KCuTe (space group P63/mmc) | DFT-HSE06 | theoretical bandgap energy: 1.65 eV
WMo2Te6 (space group P-6m2) | optB88-vdW | theoretical bandgap energy: 0.89 eV
LiWO3(OH)·H2O (space group P21) | DFT-HSE06 | theoretical bandgap energy: 4.12 eV
CsHgBr3 (space group P3121) | r²SCAN+rVV10 | theoretical bandgap energy: 1.52 eV [experiment: CsHgBr3 (trigonal noncentrosymmetric, P32): band gap = 3.0 eV (powder, UV-vis diffuse reflectance)]
LiSc2AuSn2 (space group P-4m2) | r²SCAN+rVV10 | theoretical bandgap energy: 0.00 eV
CaSn2N2 (space group P-3m1) | DFT-r2SCAN | theoretical bandgap energy: 1.61 eV
Na3AuTe (space group P4/nmm) | DFT-HSE06 | theoretical bandgap energy: 0.00 eV
CsBeBr3 (space group R3m) | DFT-HSE06 | theoretical bandgap energy: 5.59 eV
Mg2Si (space group Fm-3m) | DFT-HSE06 | theoretical bandgap energy: 0.56 eV [experiment: band gap = 0.77 eV (extrapolated to 0 K)]
Cs2RbSbO3 (space group P213) | DFT-r2SCAN | theoretical bandgap energy: 3.67 eV
NaPb2Br5 (space group I4/mcm) | DD-r²SCANH with spin-orbit coupling | theoretical bandgap energy: 3.79 eV
LaNiGeH (space group P4/nmm) | DFT-r2SCAN | theoretical bandgap energy: 0.00 eV